DFT results

Q: What does DFT-r2SCAN give for NaBa2PuO6 [P21/c]?
A: The mean electron effective mass is 27.48 electron masses.

Q: What does the Hubbard-I limit (on PBEsol, with multiplets scaled to measurement) give for Bi₃Yb₄ [I4̄3d, #220]?
A: The f ion's valence in the Hubbard-I limit is 2.

Task: estimate the DFT-HSE06 result for Mn₃Ba₂Sb₂Te₂ [P4̄m2, #115].
Answer: computed least direct gap 1.20 eV

Task: estimate the DFT-PBE result for NbCs₃Te₄ [Cmc2₁, #36].
Answer: density 4.10 g/cm³, energy above competing phases -43 meV/atom and cohesive energy 3.20 eV/atom

Q: What does DFT-PBE give for CsLuMgTe3 [Cmcm]?
A: The density is 5.18 g/cm³, the energy above competing phases is -21 meV/atom and the cohesive energy is 3.47 eV/atom.

Q: What does r2SCANh give for Mn₂MgSr₂P₂O₂ [I4/mmm, #139]?
A: The formation energy is -1.90 eV per atom.

Task: estimate the DFT-PBE result for Ir₃OsRu₄ [Cmmm, #65].
Answer: shear modulus 229 GPa and Young's modulus 559 GPa

Task: estimate the r2SCAN+U result for Ba2YUO6 [Fm-3m].
Answer: largest atomic moment 0.89 μB, magnetisation 0.00 T and lead of parallel spins over the best other order -1 meV per magnetic atom

Q: What does r2SCAN+rVV10 give for Ba3Bi4Te6F6 [R-3m]?
A: The formation energy is -2.10 eV per atom.

Task: estimate the PBEsol, harmonic result for LuCl3 [P63/mmc].
Answer: lowest optical phonon at Γ (negative if imaginary) by PBEsol -54 cm⁻¹, highest phonon at Γ without the LO shift by PBEsol 287 cm⁻¹, lowest phonon among the waves that double the cell (negative if imaginary) by PBEsol -53 cm⁻¹, most imaginary phonon (negative, or 0 if there is none) by PBEsol -54 cm⁻¹ and top of the phonon spectrum by PBEsol 287 cm⁻¹

Q: What does DFT-r2SCAN give for AgSi2P3 [Cc]?
A: The density is 3.67 g/cm³, the energy above competing phases is 8 meV/atom and the cohesive energy is 3.88 eV/atom.

Q: What does r2SCAN+rVV10 give for TiAg₂Se₃ [Cmc2₁, #36]?
A: The bulk modulus is 36 GPa.

Q: What does r2SCAN+U give for FeLiSiO₄ [Pc, #7]?
A: The computed least direct gap is 3.40 eV.

Task: estimate the DFT-r2SCAN result for HgAu₂P₂ [Cmcm, #63].
Answer: shear modulus 28 GPa and Young's modulus 74 GPa

Q: What does DFT-r2SCAN give for PtHgF₆ [R3̄, #148]?
A: The density is 8.43 g/cm³, the energy above competing phases is 44 meV/atom and the cohesive energy is 2.97 eV/atom.
In experiments on it, the density is 7.55 g/cm³ (LiSbF6 type, powder).

Q: What does r2SCAN+rVV10 give for MnCd₃Se₄ [P4̄3m, #215]?
A: The largest atomic moment is 4.30 μB, the magnetisation is 0.00 T and the lead of parallel spins over the best other order is -9 meV per magnetic atom.